In8P5As3 (Pm) | DFT (PBEsol) (remark: doubtful: it includes the strain energy of another functional's geometry) | energy of formation: -0.2 eV/atom
GaAlP2 (P-4m2) | DFT (PBE) | volume: 21 Å³/atom
perovskite CdCsF3 | GW (G0W0@PBE) | calculated band gap: 5.9 eV
Ba8Sb4OH2 (I4/mmm) | vdW-DF | volume: 36 Å³/atom
NiFe (C2/m), -3% uniaxial strain along [010] | MEAM (force field) | volume: 11 Å³/atom; vs measured: unstrained NiFe (P4/mmm): volume 11.49 Å³/atom (diffraction)
Al2Sn (Immm, orthorhombic), under 2 GPa | DFT (PBE) | lattice constant a: 3.051 Å | lattice constant b: 3.919 Å | lattice constant c: 10.09 Å | density: 4.752 g/cm³ | mean distance to the nearest neighbour: 2.892 Å | shortest distance from Sn to its first shell of neighbours: 3.051 Å
PtHfS4 (P2/m, monoclinic) | DFT-LDA | energy of formation: -1.0 eV/atom
TbTe2 (P4/nmm, tetragonal), (001) in-plane biaxial strain of +2.25% | DFT (PBEsol) | lattice constant a: 4.458 Å | lattice constant c: 8.772 Å | density: 7.890 g/cm³ | mean distance to the nearest neighbour: 3.143 Å | shortest distance from Te to its first shell of neighbours: 3.138 Å | longest distance from Te to its first shell of neighbours: 3.286 Å